Simulation summary

Ge-IV / DFT-PBEsol / density of states within about 0.2 eV of the Fermi energy 0.193 states/eV per atom / G_VRH 38.81 GPa / Young's modulus (Voigt–Reuss–Hill average) 97.41 GPa / relative energy ΔE vs. the lonsdaleite-type polymorph 95.03 meV/atom / Poisson's ratio (Voigt–Reuss–Hill average) 0.255 / empirical-model Hv 5.861 GPa [experimental value: Ge (Fd-3m): Young's modulus 131.6 GPa (isotropic aggregate from single-crystal data), Poisson's ratio 0.207 (isotropic average of measured elastic constants), microindentation hardness 7.644 GPa; Ge (cubic, Fd-3m): shear modulus 53.82 GPa (298 K)]
In6Sn [C2/m], -0.75% biaxial strain in the (001) plane / DFT-PBEsol (remark: doubtful: the k-mesh, or the interpolation on it, may be too coarse) / density of states within about 0.2 eV of the Fermi energy 0.443 states/eV per atom
WAl [R-3m], same cell size and shape as TiAl / DFT (r2SCAN) / density of states within about 0.2 eV of the Fermi energy 0.535 states/eV per atom
GdPd2P2 [I4/mmm], on the lattice of CaPd2P2 / WC / density of states within about 0.2 eV of the Fermi energy 0.368 states/eV per atom / spin polarisation near the Fermi level -17.45 % / highest spin magnetic moment among all atomic sites 6.880 μB
Ta3Ga [Cmmm] / DFT-PBE / density of states within about 0.2 eV of the Fermi energy 0.908 states/eV per atom / Fermi-surface average of vF 4.084 10⁵ m/s
CuAuSn [I4/mmm] / DFT (r2SCAN) / density of states within about 0.2 eV of the Fermi energy 0.300 states/eV per atom
WPtS4 [P2/m], at 1 GPa / vdW-DF-cx / density of states within about 0.2 eV of the Fermi energy 0.476 states/eV per atom
CoPd3GeSi3 [Pm], (001) biaxial strain, ε = +1% / DFT-PBEsol / density of states within about 0.2 eV of the Fermi energy 0.283 states/eV per atom / elastic strain energy 2.018 meV/atom / average in-plane normal stress (+ tensile, − compressive) 2.358 GPa
TiMo3N2 [Imm2] / DFT-PBE / density of states within about 0.2 eV of the Fermi energy 0.399 states/eV per atom
Ga2PCl [R-3m] / AM05 / density of states within about 0.2 eV of the Fermi energy 0.335 states/eV per atom
InBi [P4/nmm], -2.4% uniaxial strain along [001] / r2SCAN+D3(BJ) (remark: doubtful) / density of states within about 0.2 eV of the Fermi energy 0.282 states/eV per atom
AgNiCu2 [P4mm] / MS2 (remark: doubtful) / density of states within about 0.2 eV of the Fermi energy 0.516 states/eV per atom
InBP2 [P-6m2] / DFT (LDA) (remark: doubtful) / density of states within about 0.2 eV of the Fermi energy 0.194 states/eV per atom
Ga3AlN3Sb [P3m1] / rev-vdW-DF2 (remark: doubtful) / density of states within about 0.2 eV of the Fermi energy 0.122 states/eV per atom
NiSi [Pmmn], [100] axis strained uniaxially by -1.5% / DFT (LDA) / density of states within about 0.2 eV of the Fermi energy 0.260 states/eV per atom / Fermi-surface average of vF 5.929 10⁵ m/s / elastic strain energy 0.878 meV/atom / uniaxial stress (+ tensile, − compressive) -1.435 GPa
Li3In [Fm-3m], [110] axis strained uniaxially by +3% / revPBE / density of states within about 0.2 eV of the Fermi energy 0.404 states/eV per atom / Fermi-surface average of vF 8.380 10⁵ m/s
RuRh4Al5 [P4/m] / PW91 / density of states within about 0.2 eV of the Fermi energy 0.158 states/eV per atom
Co5Pd [R32] / DFT-PBEsol / density of states within about 0.2 eV of the Fermi energy 0.882 states/eV per atom / spin polarisation near the Fermi level -67.24 % / highest spin magnetic moment among all atomic sites 1.700 μB
MoPtSi [F-43m] / DFT-PBEsol / density of states within about 0.2 eV of the Fermi energy 1.247 states/eV per atom / Fermi-surface average of vF 2.468 10⁵ m/s
TaWTe4 [P-6m2] / DFT-PBE / density of states within about 0.2 eV of the Fermi energy 0.515 states/eV per atom
LaRu2P2 [I4/mmm] / DFT-PBE / density of states within about 0.2 eV of the Fermi energy 0.537 states/eV per atom
Ti2SiC [P-6m2] / DFT (r2SCAN) / density of states within about 0.2 eV of the Fermi energy 0.340 states/eV per atom / Fermi-surface average of vF 4.503 10⁵ m/s
TaNbRu6 [P4/mmm] / SCAN / density of states within about 0.2 eV of the Fermi energy 1.110 states/eV per atom
In2CN [R-3m] / RPBE / density of states within about 0.2 eV of the Fermi energy 0.450 states/eV per atom / Fermi-surface average of vF 4.810 10⁵ m/s